First-principles data

Crystal, Space group, System, lab value, Method, Remark, Result
cubic WO₃, -, +1.2% [111] uniaxial strain, unstrained WO3 (P21/c): volume 13.22 Å³/atom (diffraction), PBEsol, -, volume 14 Å³ per atom
HfMoN, P3m1, -, -, PBEsol, without LO-TO splitting, highest zone-center phonon frequency 576 cm⁻¹
indium selenide InSe, -, "freestanding sheet, biaxial strain ε_∥ = +3%", -, r2SCAN, -, electron affinity 3.7 eV
ω-Ti, -, "(101̄0) in-plane biaxial strain of +3%, no out-of-plane cell relaxation", -, PET-OMAD-S (machine-learned potential), -, "energy relative to the unstrained cell 20.67 meV/atom; mean in-plane stress, positive in tension 6.676 GPa"
C11b WSi₂, -, -1% [001] uniaxial strain, -, PBEsol, -, "density of states within about 0.2 eV of the Fermi level 0.080 states/eV per atom; energy relative to the unstrained cell 2.296 meV/atom; uniaxial stress, positive in tension -5.465 GPa"
Ag₄As₄Se₇S, "R3m, no. 160", -, -, SevenNet-l3i5 (machine-learned potential), -, lowest optical phonon at the zone centre (negative if imaginary) -55.20 cm⁻¹
cadmium phosphide CdP₂, "P2₁/c, no. 14", -, -, PBE, -, hole mass (harmonic mean over directions) 0.328 m_e
SiC, "P6̄m2, no. 187", -, -, optB86b-vdW, -, density of states within about 0.2 eV of the Fermi level 0.289 states/eV per atom; mean Fermi velocity 10.71 10⁵ m/s; energy relative to the Cm structure 1035 meV/atom